First-principles data

* Be2Hg3Zn3S8 (space group P3m1): PBE mean atomic volume 21.0 A^3/atom
* InGaO3 (space group R3c, rhombohedral), uniaxial strain ε = +0.8% along [11-20]: PBEsol mean atomic volume 11.1 A^3/atom [measured: unstrained InGaO3 (P63/mmc): volume = 11.42 Å³/atom (diffraction)]
* TaNiSi2 (space group I4/mmm, tetragonal), external pressure of 7.5 GPa: LDA computed energy band gap 0.00 eV
* RuNi3GeSi3 (space group Pm, monoclinic): PBEsol mean atomic volume 12.5 A^3/atom
* Pb2SrIrO6 (space group Fm-3m, cubic), external pressure of 12 GPa: PBEsol electronic DOS in a window of about ±0.2 eV centered on the Fermi energy 0.513 states/eV per atom
* Zr3TaSe8 (space group P2/m, monoclinic): r²SCAN+D3(BJ) mean atomic volume 24.5 A^3/atom
* ordered BaZr0.5Ti0.5O3 (space group Fm-3m, cubic): GW (G0W0@PBE) computed minimum vertical band gap 3.720 eV
* Cu2GaScO4 (space group P-3m1, trigonal): MACE-MPA-0 (machine-learned potential) (remark: without LO-TO splitting) ω_max(Γ) 680 cm-1